Formula, Space group, Case, Theory, Remark, Result, experiment
hexagonal tungsten carbide, -, (11-20) in-plane biaxial strain of -0.75%, HSEsol, -, volume per atom 10.0 Å3/atom, unstrained WC (P-6m2): volume 10.38 Å³/atom (diffraction)
In4GaB2N7, Imm2, -, HSEsol, -, theoretical smallest valence-to-conduction band gap at the same k-point 1.263 eV, -
Sn9Si2C, P3m1, -, DFT-r2SCAN, -, N(E) within ~0.4 eV of EF 0.184 states/eV per atom, -
Au2GeSe3, Imm2, -, DFT-r2SCAN, -, volume per atom 25.3 Å3/atom, -
Ge (germanium), P43212, -, DFT-r2SCAN, -, electron effective mass 0.10 m_0, Ge (Fd-3m): electron mass 1.64 m_e (heavy electrons (larger of two masses))
NbNi7, Fm-3m, -, DFT-r2SCAN, doubtful, E_f -0.05 eV/atom, -
C9H3BCl4F2N2, P-1, P = 3 GPa, r²SCAN+D3(BJ), -, a 7.564 Å; b lattice parameter 7.053 Å; lattice parameter c 10.91 Å; D_calc 2.257 g/cm³; mean distance to the closest neighbouring atom 1.347 Å; min. N–1NN distance 1.336 Å, "C9H3BCl4F2N2 (P-1): a = 7.629, b = 8.181, c = 11.203 Å (single crystal, 90 K, single-crystal X-ray diffraction, on the paper's own axes)"
FeCo2Rh, Pmm2, -, BLYP, not the ground state, N(E) within ~0.2 eV of EF 1.451 states/eV per atom; average vF 2.201 10⁵ m/s; spin polarisation near the Fermi level -1.00 %; highest spin magnetic moment among all atomic sites 2.416 Bohr magnetons, -
PbGe3Te4, R3m, -, DFT-HSE06, -, volume per atom 30.4 Å3/atom, -
CTe2, Cmce, -, HSE06+D3, -, theoretical band gap 1.48 eV, -
Ti3Cu2Al4, C2/m, -, DFT-PBEsol, -, volume per atom 14.8 Å3/atom, -
Rb2LaBiSe4, P2/m, at 1 GPa, PET-OMat-S (machine-learned potential), -, K0 35 GPa, -
Sc3Ga3WO12, R3, on the lattice of Sc3In3WO12, DFT-PBEsol, -, theoretical band gap 3.13 eV, -
Mg2Sc2Pt3, R-3m, -, DFT-HSE06, -, N(E) within ~0.2 eV of EF 0.444 states/eV per atom, -
MoAu2, Immm, -, r²SCAN+D3(BJ), -, N(E) within ~0.2 eV of EF 1.142 states/eV per atom; average vF 2.927 10⁵ m/s, -
orthorhombic SrCuO2, -, uniaxial strain ε = -2.4% along [001], DFT-HSE06, -, theoretical band gap 0.00 eV, "unstrained SrCuO2 (Cmcm): band gap 1.42 eV (single crystal, 300 K, polarized absorption)"
Ga4GeSb2Te, Fmm2, atomic ordering with Fmm2 symmetry, DFT-PBEsol, -, E_f -0.13 eV/atom, -
Cr3RuAl4, P4/mmm, -, DFT-r2SCAN, -, E_f -0.31 eV/atom, -
Al7N3Sb2As2, P1, in the unit cell of Ga7N3Sb2As2, DFT (LDA), -, theoretical smallest valence-to-conduction band gap at the same k-point 0.947 eV, -
HfZrPtS3Se3, Cm, -, DFT-r2SCAN, -, harmonic mean of the directional hole effective masses 0.528 m_0; median ħω of optical transitions 3.381 eV, -
CaZn3In, I4mm, -, MACE-MPA-0 (machine-learned potential), -, K0 44 GPa, -
Ta3Ni, Pm-3n, -, PET-OMat-S (machine-learned potential), without LO-TO splitting, top zone-centre optical mode 259 1/cm, -
ordered Hg0.8Zn0.2Te, R-3m, -, PET-OMat-S (machine-learned potential), without LO-TO splitting, top zone-centre optical mode 97 1/cm, -
Pt2Al, P63/mmc, -, r²SCAN+SOC, -, volume per atom 14.7 Å3/atom, -